{"compound": "ZnGaAl2", "space_group": "R3m", "method": "r²SCAN+rVV10", "degree of current spin polarization (negative when minority-spin dominated) [%]": 0.00, "rms Fermi velocity [10⁵ m/s]": 11.70, "minimum directional plasma frequency [eV]": 8.89, "ρλ [10⁻¹⁶ Ω m²]": 7.8, "ρ_0λ along the optimal transport axis [10⁻¹⁶ Ω m²]": 7.4, "ρλ along the worst axis [10⁻¹⁶ Ω m²]": 8.6}
{"compound": "YTe", "space_group": "P63/mmc", "method": "r²SCAN+rVV10", "degree of current spin polarization (negative when minority-spin dominated) [%]": 0.00, "rms Fermi velocity [10⁵ m/s]": 4.62, "minimum directional plasma frequency [eV]": 3.15, "ρλ [10⁻¹⁶ Ω m²]": 19.7, "ρ_0λ along the optimal transport axis [10⁻¹⁶ Ω m²]": 13.8, "ρλ along the worst axis [10⁻¹⁶ Ω m²]": 25.3}
{"compound": "CsBaCrN3", "space_group": "Cmce", "system": "(010) face, NSP calculation", "method": "r²SCAN", "surface energy per unit area [J m⁻²]": 0.26}
{"compound": "MgCo6GaGe5", "space_group": "P-6m2", "method": "r²SCAN", "volume per atom [Å3/atom]": 13.1}
{"compound": "beta-HfB2O5", "system": "temperature: 300", "method": "HSE", "lattice contribution to the thermal conductivity at room temperature, maximum over all directions (Boltzmann transport, HSE06) [W m⁻¹ K⁻¹]": 15.68, "average lattice thermal conductivity without isotope scattering at room temperature from the Boltzmann transport equation using HSE06 [W m⁻¹ K⁻¹]": 13.15, "fractional four-phonon scattering rate Γ_4/Γ_tot of heat-carrying phonons at room temperature from the HSE06 Boltzmann transport equation (BTE) [%]": 2.0, "phonon mean free path at 50% cumulative lattice thermal conductivity at room temperature (BTE, HSE06) [nm]": 126.6, "BTE-calculated a-axis lattice thermal conductivity κ_L at room temperature at the HSE06 level [W m⁻¹ K⁻¹]": 13.78, "HSE06-BTE κ_l ∥ b at room temperature [W m⁻¹ K⁻¹]": 11.80}
{"compound": "half-Heusler YNiBi", "space_group": "F-43m", "system": "temperature: 300", "method": "r²SCAN", "phonon thermal conductivity along the c axis at room temperature from r2SCAN Boltzmann transport calculations [W m⁻¹ K⁻¹]": 7.39}
{"compound": "Mg4Cd3ZnTe8", "space_group": "P-4", "method": "DD-r²SCANH with spin-orbit coupling", "theoretical band gap E_g [eV]": 2.78}
{"compound": "CsCl-type LiPb", "measured": "formation enthalpy = -61.2 kJ/mol, or -0.317 eV/atom (β-brass type, 298 K)", "method": "r²SCAN", "formation energy [eV atom⁻¹]": -0.32}
{"compound": "GeAs4", "space_group": "R-3m", "method": "r²SCAN, from the Fermi surface", "⟨ω_p⟩ (r2SCAN) [eV]": 10.82}
{"compound": "Mg3GeBr3", "space_group": "Pm-3m", "system": "(221) face", "method": "GGA-PBEsol", "surface energy per unit area [J m⁻²]": 0.17}
{"compound": "Be2Fe2GeSiO8", "space_group": "R3", "method": "r²SCAN+U", "remark": "the magnetic order is undecided", "net magnetization [μB per atom]": 0.00}
{"compound": "SrMg2As2", "space_group": "P-3m1", "method": "r²SCAN+rVV10", "bulk modulus B [GPa]": 53}
{"compound": "LuAu2ScS4", "space_group": "Pmc2_1", "method": "r²SCANh", "total (electronic + ionic) dielectric constant": 13.8}
{"compound": "Fe6Si6H", "space_group": "P2_1", "system": "double counting: fixed, bands: r2scan, kelvin: 600", "method": "r²SCAN+DMFT at 600 K with a fixed double counting", "sensitivity of the electrical resistivity to a factor-of-ten decrease in the assumed scattering rate [%]": 41, "paramagnetic DMFT electronic thermal conductivity at 600 K [W m⁻¹ K⁻¹]": 2.5}
{"compound": "Si3As4", "space_group": "C2/m", "system": "temperature: 300", "method": "HSE", "lattice contribution to the thermal conductivity at room temperature, maximum over all directions (Boltzmann transport, HSE06) [W m⁻¹ K⁻¹]": 30.43, "average lattice thermal conductivity without isotope scattering at room temperature from the Boltzmann transport equation using HSE06 [W m⁻¹ K⁻¹]": 13.88, "fractional four-phonon scattering rate Γ_4/Γ_tot of heat-carrying phonons at room temperature from the HSE06 Boltzmann transport equation (BTE) [%]": 8.1, "phonon mean free path at 50% cumulative lattice thermal conductivity at room temperature (BTE, HSE06) [nm]": 91.2, "BTE-calculated a-axis lattice thermal conductivity κ_L at room temperature at the HSE06 level [W m⁻¹ K⁻¹]": 2.78, "HSE06-BTE κ_l ∥ b at room temperature [W m⁻¹ K⁻¹]": 30.43}
{"compound": "ZnSe2O5", "space_group": "Pbcn", "method": "r²SCAN+rVV10", "volume per atom [Å3/atom]": 13.2}
{"compound": "Ta2SiTe4", "space_group": "P21/c", "system": "temperature: 300", "method": "r²SCAN+rVV10", "phonon thermal conductivity along the c axis at room temperature from r2SCAN Boltzmann transport calculations [W m⁻¹ K⁻¹]": 18.37}
{"compound": "DyHfN2I", "space_group": "P3m1", "method": "r²SCAN with independent particles and G0W0's gap", "reciprocal dispersive power": 20.7, "polarization-dependent absorption edge shift [eV]": 0.08, "ε_∞ (IPA)": 5.94, "theoretical maximum solar cell efficiency for a film 500 nm thick [%]": 0.9, "absorption coefficient at 589 nm [per μm]": 0.00}
{"compound": "Ca2ScPt7P3", "space_group": "I-4m2", "method": "r²SCAN", "bulk modulus B [GPa]": 162}
{"compound": "InAl4Sb5", "space_group": "I-4", "system": "carriers: holes", "method": "full matrix elements in PBEsol, on HSE06's bands", "hole mobility μ_h (full matrix elements) [cm² V⁻¹ s⁻¹]": 480}
{"compound": "Ba3Bi4O12", "space_group": "Im-3m", "system": "(211) surface", "method": "r²SCAN+rVV10", "surface energy per unit area [J m⁻²]": 1.02}
{"compound": "SnMo6S8", "space_group": "R-3", "measured": "volume = 18.39 Å³/atom (diffraction)", "method": "r²SCAN", "volume per atom [Å3/atom]": 18.9}
{"compound": "WSe2", "space_group": "P63/mmc", "system": "temperature: 600, bands: hse06, carriers: holes, doping: 19", "method": "strained cells' stresses (r²SCAN+rVV10)", "longitudinal (P-wave) modulus fed into AMSET [GPa]": 103}
{"compound": "K6Ca4Mn10Sn3Sb7", "space_group": "P4mm", "method": "r²SCAN", "max. atomic moment [Bohr magnetons]": 4.23, "μ_0M_s [T]": 0.00, "magnitude of the spin polarisation P at the Fermi energy [%]": 0.00, "E(lowest non-FM order) − E(FM) [meV per magnetic atom]": -221}
{"compound": "sillenite-type Bi12TiO20", "method": "G0W0 from r²SCAN (with r²SCAN's spin-orbit coupling added)", "theoretical smallest direct gap from G0W0 with spin-orbit coupling [eV]": 3.79, "theoretical offset of the smallest direct gap above the band gap in G0W0 with SOC [eV]": 0.27}
{"compound": "Cu2Ge3As2Te2", "space_group": "Imm2", "method": "r²SCAN+rVV10", "ratio of the second-largest to the largest principal plasma energy": 0.61, "solar absorptance α_s (flat surface) [%]": 59, "visible light transmittance of a film 10 nm thick [%]": 36, "plasmonic FOM (−Re ε/Im ε) at 1064 nm": 0.00, "reflectivity at 1064 nm [%]": 43, "polarised reflectance contrast ΔR at 1064 nm [points]": 7}
{"compound": "hexagonal YGaO3", "space_group": "P6_3cm", "method": "r²SCAN", "theoretical band gap E_g [eV]": 3.68}
{"compound": "Na3MgAs", "space_group": "P4/nmm", "system": "spin-orbit: if heavy", "method": "phonons alone in r²SCAN, at 300 K", "ρ_ph(300 K) [μΩ-cm]": 13.31, "electron mean free path λ at room temperature (r2SCAN, with any SOC correction) [nm]": 26.6}
{"compound": "V2MoH", "space_group": "I-4m2", "method": "r²SCAN", "r2SCAN electron-phonon resistivity at room temperature in the lowest-resistivity direction [μΩ-cm]": 12.38, "r2SCAN electrical resistivity anisotropy ratio (max/min)": 1.88, "electrical resistivity due to phonon scattering at 77 K, calculated with Ziman's formula and the r2SCAN functional [μΩ-cm]": 1.37, "phonon-limited temperature coefficient of resistivity α (r2SCAN, 300 K) [% per K]": 0.397, "τ_Drude (300 K, r2SCAN) [fs]": 16.1, "Drude plasma frequency calculated with r2SCAN [eV]": 4.55}
{"compound": "Ba3Al2ThO8", "space_group": "P2_1", "method": "HSE", "theoretical smallest valence-to-conduction band separation at the same k-point [eV]": 6.06}
{"compound": "NiGeS", "space_group": "P213", "method": "r²SCAN+rVV10", "formation energy [eV atom⁻¹]": -0.43}
{"compound": "SnGe6Si", "space_group": "I-42m", "method": "Meep, on r²SCAN with the gap of HSE06", "wire-grid polarizer extinction ratio at 365 nm [dB]": 48.2, "transmittance of the wire-grid polariser at a wavelength of 365 nm [%]": 56}